DFT (LDA) run on Ba3Hf2ZrO9 (space group P-3m1), Cl substituting for O (next to 1 Hf and 1 Zr), 1 in 18 finished: calculated largest E_g near the Fermi energy = 3.135 eV, calculated energy of the lowest unoccupied state relative to the highest occupied state = 0.000 eV
hybrid DFT (HSE06) run on SnGe6 (space group P-1), Si dopant on a Sn site (Si(Sn)), substituted fraction x = 1/4 finished: calculated largest E_g near the Fermi energy = 0.502 eV, calculated energy of the lowest unoccupied state relative to the highest occupied state = 0.502 eV
HSE06+D3(BJ) run on HfSnS2Se2 (space group P3m1), Pb dopant on a Sn site (Pb(Sn)) (next to 6 Se), substituted fraction x = 1/8 (remark: doubtful) finished: calculated largest E_g near the Fermi energy = 0.484 eV
DD-r2SCANH run on strontium orthostannate (space group P4_2/ncm) finished: calculated largest E_g near the Fermi energy = 5.990 eV, calculated energy of the lowest unoccupied state relative to the highest occupied state = 5.990 eV [observed: Sr2SnO4 (Cmce): optical gap 4.6 eV (roughly, at an unstated temperature, by optical absorption)]
hybrid DFT (HSE06) run on ordered CdSe0.875Te0.125 (space group Pm), As dopant on a Se site (As(Se)) (site 4 of 5), substituted fraction x = 1/14 (remark: doubtful: a missing or small moment may come from starting with too little spin, or none) finished: calculated largest E_g near the Fermi energy = 0.924 eV, calculated energy of the lowest unoccupied state relative to the highest occupied state = 0.000 eV
DFT (r2SCAN) run on Li3TaO4 (space group P2/c) finished: calculated largest E_g near the Fermi energy = 4.972 eV, calculated energy of the lowest unoccupied state relative to the highest occupied state = 4.972 eV [observed: Li3TaO4 (alloy, Fm-3m): band gap 4.65 eV]
mTASK run on CsCdTlCl6 (space group P312), neutral Cl vacancy defect (Vac(Cl)), simulation box of 27 atoms finished: calculated largest E_g near the Fermi energy = 3.042 eV, calculated energy of the lowest unoccupied state relative to the highest occupied state = 0.809 eV
hybrid DFT (HSE06) run on Sc5AlN6 (space group Pmmm) finished: calculated largest E_g near the Fermi energy = 1.167 eV, calculated energy of the lowest unoccupied state relative to the highest occupied state = 1.167 eV
hybrid DFT (HSE06) run on Zn6S3Se2Te (space group Cm) finished: calculated largest E_g near the Fermi energy = 1.986 eV, calculated energy of the lowest unoccupied state relative to the highest occupied state = 1.986 eV
DFT (r2SCAN) run on Cs2Li4AsSb (space group Pmm2), neutral O interstitial, 32-atom cell finished: calculated largest E_g near the Fermi energy = 1.184 eV, calculated energy of the lowest unoccupied state relative to the highest occupied state = 1.184 eV
hybrid DFT (HSE06) run on Ca4Bi6O13 (space group Amm2), neutral interstitial Li (Li(i)), simulation box of 46 atoms finished: calculated largest E_g near the Fermi energy = 2.537 eV, calculated energy of the lowest unoccupied state relative to the highest occupied state = 0.000 eV [observed: undoped Ca4Bi6O13 (Amm2): band gap 2.82 eV (powder, diffuse reflectance)]
r2SCAN+D3(BJ)-ATM run on In3GaP3As (space group Amm2) finished: calculated largest E_g near the Fermi energy = 0.893 eV, calculated energy of the lowest unoccupied state relative to the highest occupied state = 0.893 eV
DFT (r2SCAN) run on NaZnP (space group P6_3/mmc), neutral Na vacancy defect (Vac(Na)), simulation box of 24 atoms finished: calculated largest E_g near the Fermi energy = 1.771 eV, calculated energy of the lowest unoccupied state relative to the highest occupied state = 0.000 eV
WC run on delafossite CuGaO2 (space group R-3m), Na substituting for Ga, 25% Na finished: calculated largest E_g near the Fermi energy = 1.367 eV, calculated energy of the lowest unoccupied state relative to the highest occupied state = 0.000 eV [observed: undoped CuGaO2 (R-3m): band gap 2.55 eV (powder, optical absorption)]
HSE06+D3(BJ) run on ordered Sn0.6Ge0.4SSe (space group P1), P dopant on a S site (P(S)) (site 2 of 5), substituted fraction x = 1/10 finished: calculated largest E_g near the Fermi energy = 0.329 eV, total spin magnetic moment of the cell = 1 Bohr magnetons, largest atomic spin magnetic moment = 0.224 Bohr magnetons
hybrid DFT (HSE06) run on CdMnBr4 (space group R-3m), Fe dopant on a Mn site (Fe(Mn)), substituted fraction x = 1/4 (remark: doubtful) finished: calculated largest E_g near the Fermi energy = 2.168 eV